Simulation summary

PdWTe4 (space group P-3m1, #164) / rev-vdW-DF2 / N(E) within ~0.2 eV of E_F 0.556 states/eV per atom
BaSrNi6 (space group P3m1) / DFT (PBE) / ΔH_f 0.3 eV/atom
HfSnS3Se (space group P3m1, #156), +1.2% axial strain in the [1-100] direction / GW (G₀W₀@LDA) / calculated smallest valence-to-conduction band gap at the same k-point 1.871 eV
Pt4Ge3Si3 (space group P-6m2) / DFT (PBEsol) / calculated E_gap 0.0 eV
WMoN2 (space group Pmm2), -0.75% uniaxial strain along [010] / r2SCAN meta-GGA / calculated E_gap 0.0 eV
PbSnO3 (space group Amm2) / MACE-MPA-0 (machine-learned potential) / average volume per atom 14 Å³ per atom; vs experimental value: PbSnO3 (Fd-3m): volume 15.39 Å³/atom (diffraction)
AuNi2Sn (space group Ama2) / SevenNet-l3i5 (machine-learned potential) / min. optical phonon freq. at Γ (imag. as negative) 36.86 cm⁻¹
ZnTe (space group F-43m) / WC / average electron effective mass 0.07 m0; vs experimental value: electron mass 0.12 m_e (average weighted mass)
BeLu2P2S (space group P-6m2, #187) / DFT-LDA / calculated smallest valence-to-conduction band gap at the same k-point 1.284 eV
Dy2FeAl (space group P6_3cm, #185) / DFT (PBE) / average volume per atom 21 Å³ per atom
ordered CdS0.875Se0.125 (space group P2/m, #10) / vdW-DF-cx / average volume per atom 20 Å³ per atom
yttrium orthoaluminate (YAlO3) (space group C2/m, #12) / r2SCAN+rVV10 / harmonic mean of the directional hole effective masses 2.474 m0
ZrPd4AuZn2 (space group R-3m, #166), external pressure of 5 GPa / DFT (PBE) / a-axis lattice constant 4.459 angstrom / length of lattice vector c 21.84 angstrom / mass per unit volume 11.19 g cm⁻³ / average nearest-neighbor distance 2.692 angstrom / minimum first-shell distance around Zr 2.651 angstrom / maximum first-shell bond length around zirconium 2.727 angstrom
zinc silicon nitride (ZnSiN2) (space group P3m1, #156), +2% axial strain in the [0001] direction / DFT (PBE) / average electron effective mass 0.20 m0
rock-salt LaSe (space group Fm-3m) / DFT (PBE) / second-order elastic constant C44 16.64 GPa / Poisson's ratio (Hill) 0.299 / longitudinal sound velocity v_l (polycrystalline) 4.201 km s⁻¹ / aggregate shear-wave velocity V_S 2.248 km s⁻¹ / Debye temperature from elastic constants 244.9 K; vs experimental value: Debye temperature 231 K (NaCl type, calorimetric, from specific heat at helium temperatures)
rutile titania, -2% equibiaxial strain in (001) / GFN1-xTB (tight binding) / min. optical phonon freq. at Γ (imag. as negative) -184.6 cm⁻¹
h-BN-type magnesia, external pressure of 8 GPa / GW (G₀W₀@PBE) / calculated smallest valence-to-conduction band gap at the same k-point 6.144 eV; vs experimental value: MgO (Fm-3m) at ambient pressure: band gap 7.8 eV (direct)
rocksalt barium monoxide / rigid-ion Morse (force field) / average volume per atom 21 Å³ per atom
AgHgSbS3 (space group Cc, #9) / r2SCAN meta-GGA / harmonic mean of the directional hole effective masses 0.765 m0
NbMo (space group Pm-3m, #221) / SevenNet-l3i5 (machine-learned potential) / average volume per atom 17 Å³ per atom
zirconium germanate (ZrGeO4) (space group P2_1/c, #14) / DFT (PBEsol) / calculated smallest valence-to-conduction band gap at the same k-point 2.560 eV
TiWIrCu (space group P4mm) / DFT (PBEsol) / N(E) within ~0.2 eV of E_F 0.784 states/eV per atom / ⟨v_F⟩ 2.239 10⁵ m/s
SnGe3Se3Te (space group Pm) / DFT (PBE) (remark: doubtful) / average electron effective mass 0.25 m0
Ti3TaCo12 (space group R-3m, #166) / DFT-LDA / average volume per atom 11 Å³ per atom
NaNiSbO4 (space group Imma, #74) / r2SCAN meta-GGA / magnetic moment per atom 0.0 Bohr magnetons per atom
wurtzite AlP (space group P63mc), -1% biaxial strain in the (0001) plane / revPBE+D3(BJ) / strain energy per atom 2.552 meV atom⁻¹ / direction-averaged in-plane stress σ_ip (positive for tension) -2.038 GPa
trivanadium tetrasulfide (V3S4) (space group P6_3/m, #176), +0.8% axial strain in the [11-20] direction / CHGNet 0.3.0 (machine-learned potential) / average volume per atom 17 Å³ per atom; vs experimental value: unstrained V3S4 (P63/m): volume 16.91 Å³/atom (170 K, diffraction)
rocksalt tin monotelluride, +2% (001) biaxial strain, out-of-plane dimension fixed / DFT (PBEsol) / strain energy per atom 9.685 meV atom⁻¹ / direction-averaged in-plane stress σ_ip (positive for tension) 2.569 GPa
ordered Al0.8In0.2N (space group R-3m, #166) / DFT (PBE) / harmonic mean of the directional hole effective masses 0.847 m0
HfTi2CN2 (space group P3m1, #156) / r2SCAN meta-GGA / N(E) within ~0.2 eV of E_F 0.351 states/eV per atom
Pt3In3Sn2 (space group Pmm2, #25) / DFT (PBEsol) (remark: doubtful: it includes the strain energy of another functional's geometry) / ΔH_f -0.2 eV/atom
ordered Al0.25In0.25Ga0.5P0.75As0.25 (space group Imm2, #44) / GFN1-xTB (tight binding) / ΔE vs. Pm order 0.765 meV atom⁻¹